Computed values

crystal, symmetry, theory, remark, result, measured
cubic CaCu6O8, Fm-3m, DFT (r2SCAN), the magnetic order is undecided, maximum atomic magnetic moment μ_max 0.46 μ_B; saturation magnetization 0.12 T; spin polarization ratio at the Fermi energy (absolute value) 42 %; energy of the lowest non-ferromagnetic order relative to the ferromagnetic state -10 meV per magnetic atom, -
tetragonal CePt2In6Sn, I4/mmm, r2SCAN+rVV10, -, maximum atomic magnetic moment μ_max 0.94 μ_B; saturation magnetization 0.00 T; spin polarization ratio at the Fermi energy (absolute value) 0.00 %; energy of the lowest non-ferromagnetic order relative to the ferromagnetic state -5 meV per magnetic atom, -
monoclinic LuY7Ni4F32, Cm, r2SCAN+U, the magnetic order is undecided, maximum atomic magnetic moment μ_max 1.74 μ_B; saturation magnetization 0.00 T; energy of the lowest non-ferromagnetic order relative to the ferromagnetic state 0.0 meV per magnetic atom, -
monoclinic Ba7Sr8MnO16, C2/m, DFT (r2SCAN), the magnetic order is undecided, maximum atomic magnetic moment μ_max 4.31 μ_B; saturation magnetization 0.10 T; energy of the lowest non-ferromagnetic order relative to the ferromagnetic state 0.0 meV per magnetic atom, -
Hg3Cd8RuSe12, P1, r2SCAN+rVV10, -, maximum atomic magnetic moment μ_max 2.51 μ_B; saturation magnetization 0.00 T; energy of the lowest non-ferromagnetic order relative to the ferromagnetic state -17 meV per magnetic atom, -
monoclinic Bi2Mn13Al4Ge2O28, C2/m, r2SCAN+U, the magnetic order is undecided, maximum atomic magnetic moment μ_max 4.31 μ_B; saturation magnetization 0.10 T; energy of the lowest non-ferromagnetic order relative to the ferromagnetic state -44 meV per magnetic atom, -
tetragonal SrN2, I4/mmm, DFT (r2SCAN), -, maximum atomic magnetic moment μ_max 0.27 μ_B; saturation magnetization 0.00 T; spin polarization ratio at the Fermi energy (absolute value) 0.00 %; energy of the lowest non-ferromagnetic order relative to the ferromagnetic state -65 meV per magnetic atom, -
tetragonal LaRhPdGe2, I-4m2, DFT (r2SCAN), the magnetic order is undecided, maximum atomic magnetic moment μ_max 0.28 μ_B; saturation magnetization 0.07 T; spin polarization ratio at the Fermi energy (absolute value) 17 %; energy of the lowest non-ferromagnetic order relative to the ferromagnetic state 2 meV per magnetic atom, -
Ta6Co16Ge7, Fm-3m, DFT (r2SCAN), -, maximum atomic magnetic moment μ_max 1.28 μ_B; saturation magnetization 0.00 T; spin polarization ratio at the Fermi energy (absolute value) 0.00 %; energy of the lowest non-ferromagnetic order relative to the ferromagnetic state -16 meV per magnetic atom, -
monoclinic YMnW2O8, Pc, r2SCAN+U, -, maximum atomic magnetic moment μ_max 4.12 μ_B; saturation magnetization 0.00 T; energy of the lowest non-ferromagnetic order relative to the ferromagnetic state -25 meV per magnetic atom, -
hexagonal UCoGa, P-62m, DFT (r2SCAN), -, maximum atomic magnetic moment μ_max 1.81 μ_B; saturation magnetization 0.37 T; spin polarization ratio at the Fermi energy (absolute value) 6 %, "saturation moment per atom = 0.1867 μB (1.8 K, spontaneous magnetisation along c)"
GdInO3, P63/mmc, DFT (r2SCAN), -, maximum atomic magnetic moment μ_max 6.87 μ_B; saturation magnetization 0.00 T; energy of the lowest non-ferromagnetic order relative to the ferromagnetic state -3 meV per magnetic atom, -
orthorhombic Cr2V3O12, Pbcn, DFT (r2SCAN), -, maximum atomic magnetic moment μ_max 1.29 μ_B; saturation magnetization 0.14 T; spin polarization ratio at the Fermi energy (absolute value) 100 %; energy of the lowest non-ferromagnetic order relative to the ferromagnetic state 6 meV per magnetic atom, -
orthorhombic Ca3Hg, Pnma, r2SCAN+rVV10, the magnetic order is undecided, maximum atomic magnetic moment μ_max 0.11 μ_B; saturation magnetization 0.00 T; spin polarization ratio at the Fermi energy (absolute value) 54 %, -
hexagonal Ti3V2Ge3, P6_3/mcm, DFT (r2SCAN), -, maximum atomic magnetic moment μ_max 1.10 μ_B; saturation magnetization 0.00 T; spin polarization ratio at the Fermi energy (absolute value) 0.00 %; energy of the lowest non-ferromagnetic order relative to the ferromagnetic state -51 meV per magnetic atom, -
Sc8C4N, R-3m, DFT (r2SCAN), -, maximum atomic magnetic moment μ_max 0.05 μ_B; saturation magnetization 0.06 T; spin polarization ratio at the Fermi energy (absolute value) 51 %, -